| Formula | Symmetry | Case | experiment | Method | Remark | Result |
|---|---|---|---|---|---|---|
| CsRb$_{2}$Ir$_{3}$S$_{6}$ | Cm | biaxial ε$_{∥}$ = -1%, (001) plane | - | HSE06 | - | calculated direct band gap 2.461 eV; strain-induced change in total energy 2.747 meV atom⁻¹; mean in-plane stress σ$_{∥}$ (positive = tensile) -2.056 GPa |
| In$_{3}$GaP$_{3}$As | Cm | biaxial ε$_{∥}$ = -2.4%, (001) plane | - | LDA | - | calculated direct band gap 0.175 eV |
| Au$_{2}$HgSiS$_{2}$Se$_{2}$ | Fmm2 | same cell size and shape as Ag$_{2}$HgSiS$_{2}$Se$_{2}$ | - | mTASK | - | calculated direct band gap 0.318 eV |
| Mg$_{5}$ZnO$_{6}$ | P-3m1 | - | - | DD-r²SCANH | - | calculated direct band gap 7.161 eV |
| PNO | Cc | - | - | vdW-DF3-opt2 | - | calculated direct band gap 5.669 eV |
| Ga2B6N5P3 | P3m1 | - | - | HSE06 | - | calculated direct band gap 1.201 eV; harmonic mean of the directional hole effective masses 0.365 m₀ |
| KZnP | P6$_{3}$/mmc | - | - | DD-RSH-CAM | - | calculated direct band gap 1.845 eV |
| NiAs-type magnesium telluride | - | biaxial ε$_{∥}$ = -3%, (11-20) plane | unstrained MgTe (F-43m): band gap 3.5 eV (quoted in the Experimental column of Table 1) | HSE06 | - | calculated direct band gap 2.629 eV |
| Rb3TeH | Pm-3m | on the lattice of K3TeH | - | rSCAN | - | calculated direct band gap 3.358 eV |
| BaCu$_{2}$O$_{2}$ | I4$_{1}$/amd | [001], [100] shear strain component = +6.75% | - | DSH+SOC | - | calculated direct band gap 3.353 eV |
| SrCuN | P4$_{2}$/mmc | - | - | HSE06 | - | calculated direct band gap 0.683 eV |
| orthorhombic silicon(IV) sulfide | - | ε_[010] = -0.75%, uniaxial | - | HSE06+D3(BJ) | - | calculated direct band gap 4.247 eV |
| Ga7AlS8 | P3m1 | -0.5% uniaxial strain along [11-20] | - | HSE06+D3(BJ) | - | calculated direct band gap 2.839 eV; strain-induced change in total energy 0.189 meV atom⁻¹; uniaxial stress (tension positive) -0.586 GPa |
| SnMoS$_{3}$Te | P3m1 | - | - | HSE06 | doubtful | calculated direct band gap 1.332 eV |
| stannite-type Cu$_{2}$HgSiTe$_{4}$ | - | biaxial ε$_{∥}$ = +2%, (110) plane | - | mBJ | - | calculated direct band gap 0.376 eV |
| KBe$_{2}$BO$_{3}$F$_{2}$ | R32 | - | optical gap 8.43 eV (UV absorption edge) | r²SCAN+D3(BJ) | - | calculated direct band gap 7.148 eV |
| Zn$_{2}$OS | Cm | - | - | LDA | - | calculated direct band gap 0.717 eV |
| CsBiSTe | R3m | - | - | rVV10 | - | calculated direct band gap 1.362 eV |
| SrHe$_{2}$TiF$_{6}$ | Fm-3m | - | - | r2SCAN | - | calculated direct band gap 5.479 eV |
| BaSrMgMoO6 | F-43m | - | - | r2SCAN | - | calculated direct band gap 2.527 eV |
| Sn$_{3}$NO$_{4}$F$_{3}$ | R3 | external pressure of 10 GPa | - | HSE06 | doubtful: two programs disagree under PBEsol | calculated direct band gap 2.130 eV |
| 2H delafossite YCuO$_{2}$ | - | biaxial ε$_{∥}$ = +1%, (0001) plane | - | HSE06 | - | calculated direct band gap 4.025 eV |
| Li$_{2}$AgAuZrS$_{4}$ | I222 | - | - | HSE06 | - | calculated direct band gap 2.928 eV |
| rhombohedral perovskite lanthanum gallium oxide | - | uniaxial ε_[1-100] = +3.6%, ε$_{⊥}$ = 0 | unstrained LaGaO3 (orthorhombic perovskite, Pnma): band gap 4.4 eV | B1WC | - | calculated direct band gap 4.821 eV |